Simulation summary

1. B20 rhodium germanide: r2SCAN meta-GGA net spin moment 0.00 Bohr magnetons per atom
2. scandium oxysulfide (P63/mmc): r2SCAN meta-GGA net spin moment 0.00 Bohr magnetons per atom
3. Sr3Ir4Sn4(310) surface (I-43m): r²SCAN+rVV10 E_surf 1.35 J m⁻²
4. Cs2Ba2Mg3(CO3)6 (R-3): HSE06+D3 theoretical minimum direct band gap 5.51 eV, D_calc 3.93 g cm⁻³, E_hull (compound itself excluded from the hull) 25 meV/atom
5. α-cadmium(II) sulfate (Pmn21): r2SCAN meta-GGA formation energy from the elements -1.53 eV per atom [measured: formation enthalpy -925.9 kJ/mol (298 K)]
6. Zn2GaSe3Cl (P1): DFT-LDA formation energy from the elements -0.75 eV per atom
7. CaCu (Pm-3m): r2SCAN meta-GGA cell volume per atom 22.0 Å^3/atom
8. ZrIrSn(11-21) surface (P-62m): RPBE adsorption energy of intact N2 (RPBE) -0.42 eV
9. Ir6Sn3Ge2B2 (P-62m): r2SCAN meta-GGA cell volume per atom 15.9 Å^3/atom
10. Tl2ZrS3 (P21/m), neutral sulfur vacancy (V_{S}): r²SCAN+rVV10 change in total supercell magnetisation on introducing a vacancy 0.00 Bohr magnetons
11. Ag7Sb (Pmmn), (001) surface: RPBE RPBE ΔE_ads(*S) 0.04 eV
12. WReB6(10-11) surface (R3m): r2SCAN meta-GGA E_surf 2.10 J m⁻²
13. orthorhombic CsCaI3 (Pnma): r²SCAN+rVV10 net spin moment 0.00 Bohr magnetons per atom
14. RbTlF2(001) surface (P4/nmm): r²SCAN+rVV10 E_surf 0.22 J m⁻²
15. SmCoGe2 (Cmcm): r2SCAN meta-GGA D_calc 8.16 g cm⁻³, E_hull (compound itself excluded from the hull) -13 meV/atom, DOS at EF 0.45 per eV per atom
16. Zr2Ga6H (I4/mmm): r2SCAN meta-GGA formation energy from the elements -0.28 eV per atom
17. BaRh4Al2As2 (I4/mmm): r2SCAN meta-GGA net spin moment 0.00 Bohr magnetons per atom
18. BaBr2·2H2O (I4mm): r2SCAN meta-GGA cell volume per atom 17.7 Å^3/atom
19. ErNiB4 (Pbam), interstitial hydrogen atom (H_{i}): r2SCAN meta-GGA (remark: 4f moments left out) interstitial hydrogen binding energy -1.01 eV, lattice volume expansion due to a single hydrogen interstitial 2.4 Å^3, change in total magnetization of the cell upon insertion of one H atom 0.00 Bohr magnetons
20. lithium hexafluorotitanate(10-10) surface (P-31m), against: InP: band alignment (HSE06, as a correction to r²SCAN+rVV10) HSE06 CBO vs. InP 0.90 eV, hole barrier height Φh from InP (HSE06) 4.57 eV, lower of the HSE06 electron and hole injection barriers from InP 0.90 eV
21. yttrium oxychloride (R-3m): r²SCAN+rVV10 cell volume per atom 19.2 Å^3/atom [measured: YOCl (P4/nmm): volume 16.75 Å³/atom (diffraction)]
22. Ge6XeO12 (I-43m): r2SCAN meta-GGA net spin moment 0.00 Bohr magnetons per atom
23. GaP containing 10^17.1 Be atoms/cm³, grown at 750 °C and anion richness 0.4 (0 = anion-poor, 1 = anion-rich): HSE (33% exact exchange) defect energies in mass action (remark: an upper limit) log10 of the compensating charge density in cm⁻³ 12
24. −2.4%-strained AlN/GaN heterojunction with Hf on its 12 ML barrier and In incorporated in channel monolayer 3: our DFT code (LDA) (remark: planes in order from the GaN) sheet carrier density ns 37.9 10¹²/cm², average barrier height 1.71 eV, minimum nitride-plane buckling Δz_min 0.58 Å, depth of the two-dimensional electron gas 5.54 Å, intersubband energy separation ΔE 1.25 eV
25. VRe2Si2 (P4/mbm): r2SCAN meta-GGA theoretical VBM–CBM gap 0.00 eV
26. O in 7 µm of silicon, doped to 3e15 cm⁻³: VASP (PBE, full mesh) E − E_VBM of the first defect level 0.900 eV, last level's depth below the conduction band minimum 0.254 eV, log10 of the dark current density -19.6 A/cm²
27. Li3AlSe3 (Pm), substitutional arsenic on the selenium site (As_{Se}): the study of a defect (r²SCAN, against HSE06's band edges) defect formation enthalpy at mid-gap EF under the growth conditions most favourable to the defect 0.17 eV
28. InP: the InP(110) surface with 2 O and 1 S added, structure a3b37b: our DFT code (PBEsol) energy relative to the starting structure 1.15 eV
29. Ra2ZnAs2 (Ibam): HSE06 hybrid DFT theoretical minimum direct band gap 1.41 eV
30. LaY3 (Pm-3m): DFT (PBE) D_calc 4.99 g cm⁻³, crystal binding energy relative to isolated atoms 4.17 eV per atom, DOS at EF 1.87 per eV per atom
31. Ge: germanium with 2 O and 1 Si added, structure c1a950: our DFT code (PBEsol) energy relative to the starting structure -1.95 eV
32. C15 SrRh2: DFT (PBE) cell volume per atom 19.4 Å^3/atom